When VB₂ (vanadium diboride) [R-3m, rhombohedral] (same cell size and shape as CrB₂) is calculated with HSE12s+SOC, the density of states within about 0.2 eV of the Fermi level is 0.098 states/eV per atom.

When In₃GaN₄ (indium gallium nitride) [I-42m, tetragonal] (under biaxial strain of +2% in the (001) plane) is calculated with PBEsol, the volume is 14.6 Å³ per atom.

We ran HSE06 on L12 VNi₃ [Pm-3m, cubic] and found that its density of states within about 0.4 eV of the Fermi level is 0.538 states/eV per atom, its spin polarisation near the Fermi level is 82.71 % and its largest spin moment on one atom is 1.540 μB.

When TlSbTeO₆ [P312, trigonal] is calculated with MACE-MPA-0 (machine-learned potential), the shear modulus (Hill average) is 24.35 GPa, the Young's modulus (Hill average) is 63.43 GPa, the elastic constant C11 is 158.5 GPa, the elastic constant C12 is 76.00 GPa, the elastic constant C13 is 17.52 GPa and the elastic constant C33 is 49.53 GPa.

When TlSbF₆ (thallium hexafluoroantimonate) [C2/m, monoclinic] is calculated with LDA, the hole mass (harmonic mean over directions) is 2.042 m_e.

When ScIr₃C (scandium iridium carbide) [Pm-3m, cubic] is calculated with r2SCAN, the density of states within about 0.2 eV of the Fermi level is 0.449 states/eV per atom.

We ran PET-OMAD-S (machine-learned potential) on Ga₂In₄N₃As₃ [Pmm2, orthorhombic] and found that its lowest optical phonon at the zone centre (negative if imaginary) is 39.88 cm⁻¹.

When Ba₂ScAsS₆ [Fm-3m, cubic] is calculated with r2SCAN, the density is 4.109 g/cm³, the mean distance to the nearest neighbour is 2.622 Å, the lattice constant a is 9.826 Å and the mean distance from S to its 2 nearest neighbours is 2.456 Å.

We ran LDA on NbTa₂MoB₄ (niobium tantalum molybdenum boride) [Amm2, orthorhombic] and found that its formation energy is -0.79 eV per atom.

When ZnGa₂S₂Te₂ [P1, triclinic] is calculated with r2SCAN, the mean electron effective mass is 0.19 electron masses.

When TaNbAsN [Pmm2, orthorhombic] is calculated with r2SCAN, the density is 10.65 g/cm³, the mean distance to the nearest neighbour is 2.392 Å, the lattice constant a is 3.124 Å, the lattice constant b is 3.161 Å, the lattice constant c is 11.45 Å and the mean distance from the N site to its 6 nearest neighbours is 2.340 Å.

We ran HSE12s on intermetallic Ti₂Ag [I4/mmm, tetragonal] (-1.5% uniaxial deformation along [001], cell otherwise fixed) and found that its calculated band gap is 0.00 eV.

When Li3F2Cl [P-3m1] is calculated with r2SCAN, the formation energy is -2.71 eV per atom.

When SnPbSi₂O₈ [C2/m, monoclinic] is calculated with PBEsol, the formation energy is -1.87 eV per atom.

We ran r2SCAN on Pb₃Ge₂SeTe₄ [R3m, rhombohedral] and found that its hole mass (harmonic mean over directions) is 0.080 m_e.

When LaZrTaO₆ (lanthanum zirconium tantalum oxide) [P-31c, trigonal] is calculated with r2SCAN (remark: without LO-TO splitting), the highest zone-center phonon frequency is 739 cm⁻¹.

We ran PBEsol on Lu₂S₂Se [Immm, orthorhombic] and found that its hole mass (harmonic mean over directions) is 0.346 m_e, its shear modulus (Hill average) is 31.80 GPa, its Young's modulus (Hill average) is 80.10 GPa, its Poisson's ratio (Hill average) is 0.260 and its longitudinal speed of sound in a polycrystal is 3.853 km/s.

When LaPtBiO₆ (lanthanum platinum bismuth oxide) [P312, trigonal] is calculated with r2SCAN, the density is 8.056 g/cm³, the mean distance to the nearest neighbour is 2.066 Å, the lattice constant a is 5.424 Å, the lattice constant c is 5.169 Å and the mean distance from the Pt site to its 6 nearest neighbours is 2.002 Å.

We ran PBEsol on intermetallic Ru₂CuAl₃ [Cmmm, orthorhombic] and found that its lowest optical phonon at the zone centre (negative if imaginary) is 132.1 cm⁻¹.

We ran optB88-vdW on Li₂LaAlO₄ (lithium lanthanum aluminum oxide) [I-42m, tetragonal] (under biaxial strain of +2.4% in the (110) plane) and found that its energy relative to the unstrained cell is 6.469 meV/atom and its mean in-plane stress, positive in tension is 3.533 GPa.

We ran WC on Ba2SrS3 [P-3m1] and found that its volume is 30.2 Å³ per atom.

When LuGaAl2S6 [R3m] is calculated with r2SCAN+D3(BJ)-ATM, the hole mass (harmonic mean over directions) is 0.703 m_e.

We ran PBEsol on intermetallic CoNi₅ [P-62m, hexagonal] (same cell size and shape as CoPd₅) and found that its lowest optical phonon at the zone centre (negative if imaginary) is 69.81 cm⁻¹.

When intermetallic NbW₃ [Immm, orthorhombic] (at p = 6 GPa) is calculated with r2SCAN+SOC, the volume is 16.0 Å³ per atom.

When In₂SbPS₆ [Pmn2₁, orthorhombic] is calculated with r2SCAN, the hole mass (harmonic mean over directions) is 1.606 m_e.

When Mg₃CdSSeTe₂ [Cm, monoclinic] (at p = 2 GPa) is calculated with HSEsol, the calculated smallest direct gap is 2.359 eV.

We ran HSE06 on BiInSe2 [R3m] and found that its volume is 30.2 Å³ per atom.

We ran r2SCAN on CoPt2Pd [P-1] and found that its density of states within about 0.4 eV of the Fermi level is 0.740 states/eV per atom, its spin polarisation near the Fermi level is -30.82 % and its largest spin moment on one atom is 2.261 μB.

In the lab, ZrGeO4 (I41/a) shows a highest zone-centre phonon of 802 cm⁻¹ (powder, Raman spectroscopy). We ran SevenNet-l3i5 (machine-learned potential) on ZrGeO₄ (zirconium germanate) [Cmmm, orthorhombic] (remark: without LO-TO splitting) and found that its highest zone-center phonon frequency is 740 cm⁻¹.

We ran PBEsol on intermetallic NbAuAl₂ [P4/mmm, tetragonal] and found that its bulk modulus is 155 GPa.

We ran MACE-MPA-0 (machine-learned potential) on Sr2CdSn3 [Cm] and found that its bulk modulus is 33 GPa.

When Ta2SiP [P4mm] is calculated with r2SCAN, the resistivity at 300 K is 29.0 μΩ cm.